Calculated properties

| formula | space group | case | theory | remark | result | lab value |
|---|---|---|---|---|---|---|
| monoclinic Ge6Se5Te | C2/m | pressure: 4 GPa | PET-OMat-S (machine-learned potential) | - | volume 22.0 Å³/atom | - |
| Cu5AgSe | P4/mmm | - | HISS | - | volume 14.8 Å³/atom | - |
| tetragonal CS2 | P42/mnm | pressure: 3 GPa | HSE06+D3 | - | lattice constant a 4.843 Å; lattice constant c 5.610 Å; density 1.921 g/cm³; mean distance to the nearest neighbour 1.536 Å; shortest distance from C to its first shell of neighbours 1.536 Å; longest distance from C to its first shell of neighbours 1.536 Å | CS2 (Cmce) at ambient pressure: density = 1.554 g/cm³ |
| hexagonal Hf4SnC3 (hafnium tin carbide) | P63/mmc | - | HSE06 | doubtful: it includes the strain energy of another functional's geometry | formation energy -1.02 eV/atom | - |
| Cs2UI6 | P-3m1 | - | M06-SX | - | largest spin moment on one atom 2.112 μB | - |
| trigonal InGeP | P3m1 | biaxially strained by +1.5% in the (0001) plane | r²SCAN+D3(BJ) | - | computed smallest direct gap 0.220 eV | - |
| trigonal TlMgO6Br | P312 | cell parameters taken from MgTlO6I | r2SCAN | doubtful: two programs disagree under PBEsol | mean distance to the nearest neighbour 1.900 Å; mean distance from the Br site to its 6 nearest neighbours 1.817 Å | - |
| cubic Tl2RhF6 (thallium rhodium fluoride) | Fm-3m | ε_[110] = -3%, uniaxial | rev-vdW-DF2 | - | density of states within about 0.2 eV of the Fermi level 0.735 states/eV per atom; spin polarisation near the Fermi level -86.37 %; largest spin moment on one atom 0.605 μB | - |
| MoCo2Ni | P4/mmm | - | PET-OMat-S (machine-learned potential) | - | shear modulus (Hill average) 107.8 GPa; Young's modulus (Hill average) 280.2 GPa; elastic constant C11 331.6 GPa; elastic constant C12 185.1 GPa; elastic constant C13 178.1 GPa; elastic constant C33 345.8 GPa | - |
| orthorhombic ScInTe3 (scandium indium telluride) | Cmc21 | ε_[100] = -4.5%, uniaxial | HSE06+D3 | - | volume 32.6 Å³/atom | - |
| monoclinic Zn2HfZrN4 (zinc hafnium zirconium nitride) | P2/m | - | HISS+SOC | - | volume 11.1 Å³/atom | - |
| orthorhombic HMnOI | Pmc21 | biaxially strained by -3% in the (010) plane | DSH | - | magnetic moment 0.00 μB/atom | - |
| orthorhombic USb2 (uranium antimonide) | Pnma | - | HSE12s | - | computed band gap 0.00 eV | USb2 (P4/nmm): band gap = 0 eV (a metal, no gap) |
| monoclinic SnZnAg2Se2Te2 | C2 | - | PBEsol | - | volume 28.2 Å³/atom | - |
| cubic TiHfLaKO6 | F-43m | - | DD-r²SCANH | - | computed band gap 4.52 eV | - |
| trigonal TiAuB (titanium gold boride) | P-3m1 | - | PBEsol | - | volume 12.7 Å³/atom | - |